First-principles data

Calculations on a neutral sodium interstitial in CsNaHgS2 (space group #12) (30 atoms per supercell, pure elements as reference) with r2SCAN+rVV10 yield an E_form of 0.76 eV.
With AM05, we obtain for the (100) facet of Ag2ClBr (space group #42) (thickness t = 5.6 Å) a computed band gap of 2.14 eV.
Calculations on a thin film exposing the (001) face of FeRh2Al8 (thickness: approx. 11 Å, indexing: ordered cell, substitution: Ga for outermost Al) with DFT (PBEsol) yield a WF of 4.51 eV.
Calculations on Cs2RbFeF6 (space group #225) with EV93 yield a magnetic moment of 0.50 μB per atom.
Experimentally, undoped GeBi2Te4 (R-3m) has a band gap of 0.2 eV. With optB88-vdW, we obtain for silicon incorporated on the tellurium sublattice (3-fold site) in GeBi2Te4 (space group #166) (dopant: Si, 6.25%) a computed maximum gap around the Fermi energy of 0.278 eV and a computed E_gap (HOMO-LUMO) of 0.000 eV.
With DFT (PBEsol), we obtain for WRu3Si2 (space group #123) a density of states N(E) averaged over approximately EF ± 0.4 eV of 0.426 states/eV per atom.
With DFT (r2SCAN), we obtain for Hf4Pt4Zn3Cd (space group #2) a computed band gap of 0.00 eV.
Calculations on neutral tellurium on the mercury site (site 2 of 4) in Hg6SeTe5 (space group #3) (supercell size: 24 atoms) with DFT (r2SCAN) yield a mean outward relaxation of the nearest neighbours around the defect of 0.142 Å and a max. displacement of host atoms of 0.246 Å.